Calculated properties

When MgNiO3 (space group Pnma) is calculated with HSE06 hybrid DFT, the calculated Eg (direct) is 1.207 eV. We ran HSE03+SOC on the (110) surface of RhNiAl2 (space group Fm-3m) (16.6 Å film) and found that its WF is 4.9 eV. We ran r2SCAN meta-GGA on the neutral point defect O(i) in Ca2Pt7GaP3 (space group No. 119) (26-atom host supercell) and found that its maximum host-atom displacement is 1.619 Å. We ran DFT (PBEsol) on Sr3MgPd3 (space group No. 63) and found that its atomic volume is 25 Å^3/atom. When GeS2 (space group Fdd2) is calculated with r2SCAN meta-GGA, the unit cell dimension a is 11.19 Å, the b is 22.71 Å and the cell parameter along the c axis is 7.919 Å. Measurements on it find a = 11.66, b = 22.34, c = 6.86 Å (diffraction, on the paper's own axes). When the point defect Mg(Zn) (8-fold site) in Ru9Zn7Sb8 (space group No. 225) (1 of 7 replaced) is calculated with r2SCAN meta-GGA, the substitution energy E_sub is 0.6 eV. When the Sc3BiTe2(0 0 1) surface (space group No. 71) (18.6 Å thin film) is calculated with r2SCAN meta-GGA, the surface formation energy is 0.7 J/m2. When Nb9Mo7 (space group No. 221) is calculated with r2SCAN+SOC, the density of states within about 0.4 eV of the Fermi energy is 0.750 states/eV per atom. When Bi2Se2Te (space group Immm) is calculated with r2SCAN+rVV10, the E_f is -0.3 eV/atom. As measured, Bi2Se2Te (R-3m) has a formation enthalpy of -128 kJ/mol. We ran DFT-LDA on the point defect Al(Zn) in Mn4ZnN3 (space group No. 194) (dopant: Al, 25%) and found that its density of states within about 0.4 eV of the Fermi energy is 0.679 states/eV per atom, its spin polarization near the Fermi level is -18.68 %, its M_tot per cell is 31.88 μ_B and its largest on-site spin moment is 2.332 μ_B. When the point defect Nb(Ir) in Ca4IrO6 (space group No. 167) (1 of 4 replaced) is calculated with DFT (PBEsol), the M_tot per cell is 2 μ_B and the largest on-site spin moment is 0.424 μ_B. We ran HISS on the pyrite-type GeN2(0 0 1) surface (space group No. 205) (7.0 Å thin film) and found that its valence band maximum below the vacuum level is 5.8 eV. We ran BEEF-vdW on the CrFe5Ni6(1 0 0) surface (space group No. 12) (12.1 Å thin film) (remark: doubtful) and found that its WF is 5.2 eV. We ran r2SCAN meta-GGA on the neutral point defect Cu(i) in In6GaP7 (space group No. 44) (28-atom host supercell) and found that its calculated widest gap in the density of states around EF is 0.913 eV and its calculated E_gap (HOMO-LUMO) is 0.000 eV. When the CaIrNiP2(1 0 0) surface (space group No. 119) (9.9 Å thin film) is calculated with DFT (PBEsol), the density of states within about 0.2 eV of the Fermi energy is 0.512 states/eV per atom. When the (010) surface of Rb2Pd3S4 (space group Fddd) (5.4 Å film) is calculated with r2SCAN+rVV10, the valence band maximum below the vacuum level is 3.7 eV. We ran DFT-LDA on the Sr2PdZn(11-20) surface (space group No. 160) (6.6 Å thin film) and found that its WF is 2.3 eV. We ran rVV10 on NbCo2Te3 (space group No. 11) and found that its bulk modulus K is 39 GPa. When the point defect Sb(Al) in CsCl-type IrAl (1 of 16 replaced) is calculated with r2SCAN meta-GGA, the unit cell dimension a is 3.016 Å, the average of the 8 shortest interatomic distances from the doping site is 2.645 Å and the ΔV/V (per-atom volumes) is 2.235 %. We ran DFT (PBEsol) on the Ag5Cu(1 1 0) surface (space group No. 123) (6.0 Å thin film) and found that its WF is 4.5 eV. When Ga substituting for Al (next to 12 Sc) in Sc5Al3 (space group C2/m) (1 in 12) is calculated with HSE06 hybrid DFT, the substitution energy E_sub is -0.3 eV. We ran HSEsol on the NbNiGe(0 0 1) surface (space group No. 139) (6.4 Å thin film) (remark: doubtful: it includes the strain energy of another functional's geometry) and found that its surface formation energy is 2.3 J/m2. We ran PET-OMat-S+D3(BJ) (machine-learned potential) on the point defect Sb(W) in WMo3Se8 (space group No. 187) (1 of 4 replaced) and found that its substitution energy E_sub is 4.3 eV. When the Ta3Mo2Fe(1 1 0) surface (space group No. 123) (8.9 Å thin film) is calculated with HSE06 hybrid DFT, the net magnetic moment μ is 0.2 μB per atom. We ran r2SCAN+SOC on the Y2Pt6Al(0 0 1) surface (space group No. 12) (12.0 Å thin film) and found that its WF is 4.7 eV. We ran DFT-LDA on the point defect Cl(S) in Cs4SSe (space group No. 166) (1 of 4 replaced) (remark: doubtful) and found that its M_tot per cell is 0.000 μ_B and its largest on-site spin moment is 0.000 μ_B. When a neutral Mo-on-Ag antisite in Mo7Ag (space group P4/mmm) (32-atom cell) is calculated with r2SCAN meta-GGA, the density of states within about 0.4 eV of the Fermi energy is 0.728 states/eV per atom. When Mg substituting for Li in Li2CO3 (space group P63/mcm) (1 in 12) is calculated with SCAN+rVV10 (remark: doubtful: the cell isn't fully relaxed), the calculated widest gap in the density of states around EF is 4.286 eV and the calculated E_gap (HOMO-LUMO) is 0.000 eV. In the lab, undoped Li2CO3 (C2/c) shows an optical gap of 7.5 eV (roughly, between 7.1 and 7.6 eV by the onset's assumed shape, at 295 K, by reflection electron energy loss spectroscopy). We ran r2SCAN+D3(BJ)-ATM on the point defect Ca(Ba) (10-fold site) in Ba2GeBi2 (space group No. 12) (1 of 12 replaced) and found that its substitution energy E_sub is 0.8 eV. We ran DFT (PBEsol) on Ba5SrO6 (space group No. 12) and found that its calculated energy band gap is 2.0 eV. We ran HSE06 hybrid DFT on YAsTe (space group No. 62) and found that its calculated E_gap (HOMO-LUMO) is 0.084 eV. When the Mn2Ge(0 0 1) surface (space group No. 139) (6.1 Å thin film) is calculated with PBEsol+DMFT, the max. long-lived d moment (PM state) is 2.609 μ_B and the largest instantaneous d-shell magnetic moment is 3.005 μ_B.